According to r2SCAN, Pt8YAs2 (No. 12) has an average volume per atom of 17 Å³/atom.

According to r2SCAN, Ta2B (ditantalum boride) (No. 140) has an average volume per atom of 14 Å³/atom. Measurements on it find a volume of 13.56 Å³/atom (diffraction).

According to r²SCAN+rVV10, Na3AlAs2 (Ibam) has an average volume per atom of 24 Å³/atom.

According to r²SCAN+rVV10, TaSb3O7 (No. 2) has an average volume per atom of 15 Å³/atom.

According to r2SCAN, Pt5Rh2 (No. 12) has an average volume per atom of 15 Å³/atom.

At the r2SCAN level, ScDyCaSe4 (No. 10) shows an average volume per atom of 27 Å³/atom.

At the r2SCAN level, V2P (divanadium phosphide) (No. 62) shows an average volume per atom of 13 Å³/atom.

At the r²SCAN+U level, V4MnO12 (No. 5) shows an average volume per atom of 14 Å³/atom.

According to r²SCAN+rVV10, La4Sb3S (No. 13) has an average volume per atom of 32 Å³/atom.

At the r2SCAN level, SnTiO4 (No. 113) shows an average volume per atom of 11 Å³/atom.

At the r²SCAN+rVV10 level, HfAsH (No. 187) shows an average volume per atom of 13 Å³/atom.

According to r2SCAN, Fe13Ge2 (No. 12) has an average volume per atom of 12 Å³/atom.

At the r²SCAN+rVV10 level, TiCu3CsSe4 (No. 11) shows an average volume per atom of 24 Å³/atom.

According to r2SCAN, Ga2Li2GeS6 (No. 43) has an average volume per atom of 22 Å³/atom.

At the r2SCAN level, LiInMo2O8 (lithium indium molybdate) (No. 15) shows an average volume per atom of 11 Å³/atom. Experimentally, it has a volume of 11.33 Å³/atom (diffraction).

According to HSE06+D3, Bi2Pb2Te4Se (No. 164) has an average volume per atom of 31 Å³/atom.

According to r²SCAN+U, zircon-type ScVO4 (I41/amd) has an average volume per atom of 12 Å³/atom. When it is measured, the volume is 11.79 Å³/atom (296 K, diffraction).

At the r2SCAN level, MoOs3 (Pm-3m) shows an average volume per atom of 14 Å³/atom.

At the r²SCANh level, GaInMgO4 (No. 160) shows an average volume per atom of 12 Å³/atom.

According to r2SCAN, CrCaO3 (No. 62) has an average volume per atom of 10 Å³/atom.

At the r2SCAN level, Ru6TiP4 (No. 187) shows an average volume per atom of 13 Å³/atom.

At the r2SCAN level, GaPd4La2Ge3 (No. 115) shows an average volume per atom of 19 Å³/atom.

At the r2SCAN level, RuNiLaSrO6 (No. 7) shows an average volume per atom of 12 Å³/atom.

According to r2SCAN, Au6Sr2Ge3 (No. 189) has an average volume per atom of 22 Å³/atom.

At the r2SCAN level, Ga2MgLi3 (No. 12) shows an average volume per atom of 17 Å³/atom.

At the r²SCAN+rVV10 level, GaSc3O (No. 221) shows an average volume per atom of 16 Å³/atom.

According to r2SCAN, Zn2Ir2La (No. 139) has an average volume per atom of 19 Å³/atom.

At the PBEsol level, Al2Nb5C3 (No. 166) shows an average volume per atom of 14 Å³/atom.

According to r2SCAN, Ga3CaBa3 (No. 194) has an average volume per atom of 34 Å³/atom.

At the r²SCAN+rVV10 level, NaInCl4 (sodium tetrachloroindate) (No. 12) shows an average volume per atom of 25 Å³/atom.

According to r2SCAN, Ga3Ho2Si (No. 191) has an average volume per atom of 20 Å³/atom.

At the HSE06 level, LaGaO3 (lanthanum gallate) (No. 221) shows an average volume per atom of 12 Å³/atom. In the lab, LaGaO3 (Pnma) shows a volume of 11.74 Å³/atom (diffraction).